Ge5C3 (P-43m) by PET-OMat-S (machine-learned potential) → lowest optical phonon at the zone centre (negative if imaginary) 135.8 cm⁻¹
monoclinic C4H4I2HgN2 (C2/c) by LDA (remark: doubtful: it relaxed to a cell whose proportions differ from the given one's by over 8%) → energy of formation -0.18 eV/atom
AlSe2 (P1) by PBEsol → Poisson's ratio (Hill average) 0.228, longitudinal speed of sound in a polycrystal 3.529 km/s, transverse speed of sound in a polycrystal 2.094 km/s, elastic Debye temperature 240.2 K
C12H11Cl3CoN6 (P-1), at 2 GPa by optB86b-vdW → net moment 0.09 μB/atom
rhombohedral NdHI2 (R3m), on the lattice of LaHI2 by rVV10 → net moment 0.75 μB/atom
InGa4AlN6 (P3), -0.5% uniaxial strain along [0001] by LDA → volume 11.8 Å³/atom
orthorhombic Mg2ScSbN4 (Pmn21) by SevenNet-l3i5+D3(BJ) (machine-learned potential) → volume 13.5 Å³/atom
monoclinic HfTa2W8 (C2/m), -0.75% uniaxial strain along [001] by r2SCAN → longest distance from Ta to its first shell of neighbours 3.258 Å, mean transverse strain 0.243 %
rhombohedral Hg2Zn3SSe4 (R3m) by r2SCAN → computed band gap 0.32 eV
Cu2HgSnS4 (I-42m) by PBEsol → reflectance at 589 nm 28.27 %, refractive index at 589 nm 2.902, extinction coefficient at 589 nm 0.978, refractive index at 193 nm 2.018, extinction coefficient at 193 nm 1.781
Co4Pt5Ni (P2/m) by EAM (force field) → bulk modulus 231 GPa
tetragonal CoPd4Zn (P4/mmm) by rVV10 → lowest optical phonon at the zone centre (negative if imaginary) 79.56 cm⁻¹
CsPbI3 (Cmcm) by evGW@r2SCAN → computed band gap 3.99 eV
Cu2GeSSe2 (Cmc21), +2.25% shear strain between [100] and [010] by r2SCAN → energy relative to the unstrained cell 1.010 meV/atom, shear stress 0.704 GPa
orthorhombic CrRh (Pmma) by HSE06 → density of states within about 0.2 eV of the Fermi level 0.695 states/eV per atom
monoclinic LiBi2NbO6 (P21/c) by DSH → computed smallest direct gap 3.942 eV
cubic TiTe2 (titanium ditelluride) (Pa-3) by r2SCAN+D3(BJ) → density of states within about 0.4 eV of the Fermi level 0.536 states/eV per atom, spin polarisation near the Fermi level 34.67 %, shear modulus (Hill average) 35.16 GPa, Young's modulus (Hill average) 87.89 GPa, largest spin moment on one atom 1.375 μB, energy relative to the octahedral (1T) structure 234.4 meV/atom
rhombohedral Ag4Pt (R-3m) by PBEsol → elastic constant C33 222.8 GPa, elastic constant C44 32.36 GPa, Poisson's ratio (Hill average) 0.366, longitudinal speed of sound in a polycrystal 4.000 km/s, transverse speed of sound in a polycrystal 1.837 km/s, elastic Debye temperature 243.8 K
hexagonal MnGe (manganese monogermanide) (P6/mmm), spins ferromagnetic by HSE06 → computed band gap 0.00 eV; vs lab value: MnGe (P213): band gap 0 eV (a metal, no gap)
monoclinic AuMnS2 (C2/c), on the lattice of AuCoS2 by PBEsol → mean distance to the nearest neighbour 2.264 Å, mean distance from the Mn site to its 6 nearest neighbours 2.269 Å
tetragonal Fe2AlS2 (I4/mmm), on the lattice of Fe2TlS2 by PBEsol+DMFT → computed band gap 0.00 eV
orthorhombic Sr7In3O2 (Cmmm), +2% uniaxial strain along [100] by vdW-DF3-opt2 → computed band gap 0.00 eV
monoclinic MnFe4Pt2Ni (P2/m), P2/m order by PBEsol (remark: doubtful: it relaxed to a cell whose proportions differ from the given one's by over 8%) → density of states within about 0.4 eV of the Fermi level 1.163 states/eV per atom, spin polarisation near the Fermi level -9.66 %, largest spin moment on one atom 2.783 μB, energy relative to the Pmmm order 108.9 meV/atom
triclinic C12H4I4O2S4 (P-1), at 4.5 GPa by optPBE-vdW → volume 14.5 Å³/atom; vs lab value: C12H4I4O2S4 (P-1) at ambient pressure: volume 17.76 Å³/atom (300 K, diffraction)